Calculated properties

[DFT-PBEsol] CaNi2P2 (space group I4/mmm), on the lattice of CaNi2Si2: density of states N(E) averaged over approximately EF ± 0.2 eV = 0.479 states/eV per atom
[DFT (LDA)] inverse perovskite Sc3AlC, in the Sc3PbC lattice: density of states N(E) averaged over approximately EF ± 0.2 eV = 0.247 states/eV per atom
[DFT-PBE] C15 ZrZn2 (space group Fd-3m), -2% uniaxial strain along [001]: density of states N(E) averaged over approximately EF ± 0.2 eV = 1.219 states/eV per atom
[r2SCAN+D3(BJ)] Al3N2As (space group P3m1): density of states N(E) averaged over approximately EF ± 0.2 eV = 0.174 states/eV per atom, Drude plasma energy ħω_p averaged over directions = 4.154 eV, in-plane Drude plasma frequency = 4.473 eV, Drude plasma energy ħω_p along the c axis = 3.429 eV, ρ0λ averaged over transport directions = 20.95 10⁻¹⁶ Ω m², product of resistivity and electron mean free path in the ab plane = 18.63 10⁻¹⁶ Ω m²
[DFT-PBEsol] cubic ReO3 (space group Pm-3m), -1% biaxial strain in the (111) plane (remark: doubtful): density of states N(E) averaged over approximately EF ± 0.2 eV = 0.213 states/eV per atom
[DFT-PBEsol] AlB2-type MgB2 (space group P6/mmm): density of states N(E) averaged over approximately EF ± 0.2 eV = 0.233 states/eV per atom, average Fermi velocity = 8.447 10⁵ m/s, Drude plasma energy ħω_p averaged over directions = 7.125 eV, in-plane Drude plasma frequency = 7.239 eV, Drude plasma energy ħω_p along the c axis = 6.892 eV, ρ0λ averaged over transport directions = 8.962 10⁻¹⁶ Ω m²; vs experiment: plasma energy 6.3 eV (in the basal plane, 295 K, ellipsometry and reflectivity), plasma energy 6.3 eV (roughly, along c, from the spectral weight below 1.7 eV, at room temperature, by ellipsometry and reflectivity, on a single crystal)
[DFT-PBEsol] Cu (space group Fm-3m), +1% uniaxial deformation along [111]: density of states N(E) averaged over approximately EF ± 0.2 eV = 0.299 states/eV per atom, average Fermi velocity = 10.86 10⁵ m/s, Drude plasma energy ħω_p averaged over directions = 9.057 eV, in-plane Drude plasma frequency = 9.065 eV, Drude plasma energy ħω_p along the c axis = 9.042 eV, ρ0λ averaged over transport directions = 6.545 10⁻¹⁶ Ω m²; vs experiment: unstrained Cu (Fm-3m): plasma energy 8.7 eV (Drude fit with constant interband permittivity), plasma energy 9.3 eV (bulk), plasma energy 9.04 eV (unscreened Drude value)
[DFT (r2SCAN)] TaTi2C3 (space group P-3m1): density of states N(E) averaged over approximately EF ± 0.2 eV = 0.240 states/eV per atom, Drude plasma energy ħω_p averaged over directions = 5.438 eV, in-plane Drude plasma frequency = 5.335 eV, Drude plasma energy ħω_p along the c axis = 5.638 eV, ρ0λ averaged over transport directions = 11.82 10⁻¹⁶ Ω m², product of resistivity and electron mean free path in the ab plane = 12.30 10⁻¹⁶ Ω m²
[DFT-PBEsol] titanium molybdenum germanide (TiMoGe4) (space group P4/mmm): density of states N(E) averaged over approximately EF ± 0.2 eV = 0.378 states/eV per atom, Drude plasma energy ħω_p averaged over directions = 4.332 eV, in-plane Drude plasma frequency = 4.726 eV, Drude plasma energy ħω_p along the c axis = 3.409 eV, ρ0λ averaged over transport directions = 15.02 10⁻¹⁶ Ω m², product of resistivity and electron mean free path in the ab plane = 13.06 10⁻¹⁶ Ω m²
[DFT-PBE] ruthenium tungsten nitride (RuWN) (space group P4/nmm): density of states N(E) averaged over approximately EF ± 0.2 eV = 0.709 states/eV per atom
[DFT (r2SCAN)] alpha-Ti (space group P63/mmc), -1.2% biaxial strain in the (0001) plane: density of states N(E) averaged over approximately EF ± 0.2 eV = 0.896 states/eV per atom, average Fermi velocity = 2.982 10⁵ m/s, Drude plasma energy ħω_p averaged over directions = 3.857 eV, in-plane Drude plasma frequency = 3.738 eV, Drude plasma energy ħω_p along the c axis = 4.084 eV, ρ0λ averaged over transport directions = 12.29 10⁻¹⁶ Ω m²; vs experiment: unstrained Ti (P63/mmc): plasma energy 2.52 eV (Drude fit by eye to infrared optical constants)
[DFT-PBE] β-LiAl, +1.5% uniaxial deformation along [111]: density of states N(E) averaged over approximately EF ± 0.2 eV = 0.177 states/eV per atom, average Fermi velocity = 5.550 10⁵ m/s
[DFT-PBE] Hf2CN (space group P-6m2): density of states N(E) averaged over approximately EF ± 0.2 eV = 0.221 states/eV per atom
[AM05] intermetallic RuPtAgTi (space group F-43m): density of states N(E) averaged over approximately EF ± 0.2 eV = 1.050 states/eV per atom, average Fermi velocity = 2.396 10⁵ m/s
[DFT-PBEsol] yttrium telluride (YTe) (space group P-6m2): density of states N(E) averaged over approximately EF ± 0.2 eV = 1.319 states/eV per atom, average Fermi velocity = 2.731 10⁵ m/s, Voigt–Reuss–Hill shear modulus = 38.44 GPa, Young's modulus E in the Hill approximation = 96.63 GPa, single-crystal elastic constant C11 = 92.25 GPa, single-crystal elastic constant C12 = 44.68 GPa
[DFT (r2SCAN)] CsCl-type ZrOs: density of states N(E) averaged over approximately EF ± 0.2 eV = 0.203 states/eV per atom, Drude plasma energy ħω_p averaged over directions = 4.804 eV, ρ0λ averaged over transport directions = 19.99 10⁻¹⁶ Ω m²
[DFT (LDA)] Nb4Al2CN (space group P-3m1): density of states N(E) averaged over approximately EF ± 0.2 eV = 0.392 states/eV per atom
[PBE+rVV10L] rock-salt LaP (space group Fm-3m), pressure: 2 GPa (remark: doubtful): density of states N(E) averaged over approximately EF ± 0.2 eV = 0.106 states/eV per atom
[DFT (LDA)] tantalum molybdenum nitride (TaMoN) (space group P4/nmm): density of states N(E) averaged over approximately EF ± 0.2 eV = 0.249 states/eV per atom
[revTPSS] bcc Na, pressure: 2 GPa: density of states N(E) averaged over approximately EF ± 0.2 eV = 0.424 states/eV per atom, average Fermi velocity = 10.95 10⁵ m/s
[DFT-PBE] intermetallic NiBi (space group P63/mmc), in the NiSb lattice: density of states N(E) averaged over approximately EF ± 0.2 eV = 0.559 states/eV per atom, average Fermi velocity = 6.672 10⁵ m/s, largest atomic spin magnetic moment = 0.000 μB
[DFT-PBEsol] Ti2CSn MAX phase (space group P63/mmc), -1% uniaxial deformation along [0001]: density of states N(E) averaged over approximately EF ± 0.2 eV = 0.443 states/eV per atom, E_strain = 1.150 meV per atom, σ_uniaxial (tensile > 0) = -2.514 GPa
[DFT-PBE] hexagonal TiB2, biaxially strained by -1% in the (0001) plane: density of states N(E) averaged over approximately EF ± 0.2 eV = 0.132 states/eV per atom, Drude plasma energy ħω_p averaged over directions = 3.749 eV, in-plane Drude plasma frequency = 3.832 eV, Drude plasma energy ħω_p along the c axis = 3.577 eV, ρ0λ averaged over transport directions = 22.13 10⁻¹⁶ Ω m², product of resistivity and electron mean free path in the ab plane = 20.56 10⁻¹⁶ Ω m²
[DFT-PBEsol] CsCl-type RuGa, ε_biax = +2% in the (110) plane, all other strains zero: density of states N(E) averaged over approximately EF ± 0.2 eV = 0.948 states/eV per atom, average Fermi velocity = 4.589 10⁵ m/s, Drude plasma energy ħω_p averaged over directions = 7.348 eV, ρ0λ averaged over transport directions = 5.772 10⁻¹⁶ Ω m², E_strain = 16.44 meV per atom, mean in-plane normal stress in the tension-positive convention = 9.289 GPa
[DFT-PBE] Mo3NbN4 (space group P4/mmm): density of states N(E) averaged over approximately EF ± 0.2 eV = 0.688 states/eV per atom
[DFT-PBE] hcp Y: density of states N(E) averaged over approximately EF ± 0.2 eV = 1.962 states/eV per atom, average Fermi velocity = 2.614 10⁵ m/s
[revPBE] cubic ZrC: density of states N(E) averaged over approximately EF ± 0.2 eV = 0.155 states/eV per atom, average Fermi velocity = 5.626 10⁵ m/s, Drude plasma energy ħω_p averaged over directions = 3.147 eV, ρ0λ averaged over transport directions = 32.14 10⁻¹⁶ Ω m²
[DFT-PBEsol] CSi2 (space group P3m1): density of states N(E) averaged over approximately EF ± 0.2 eV = 0.201 states/eV per atom
[PBE+D3] hcp Cd: density of states N(E) averaged over approximately EF ± 0.2 eV = 0.240 states/eV per atom, average Fermi velocity = 13.02 10⁵ m/s, Drude plasma energy ħω_p averaged over directions = 7.869 eV, in-plane Drude plasma frequency = 7.574 eV, Drude plasma energy ħω_p along the c axis = 8.426 eV, ρ0λ averaged over transport directions = 12.26 10⁻¹⁶ Ω m²
[DFT (LDA)] hafnium niobium nitride (HfNbN) (space group P4/nmm), in the TaNbN lattice: density of states N(E) averaged over approximately EF ± 0.2 eV = 0.624 states/eV per atom
[DFT-PBE] tantalum niobium nitride (TaNbN) (space group P4/nmm): density of states N(E) averaged over approximately EF ± 0.2 eV = 0.549 states/eV per atom
[DFT (r2SCAN)] AlB2-type HfB2 (space group P6/mmm): density of states N(E) averaged over approximately EF ± 0.2 eV = 0.097 states/eV per atom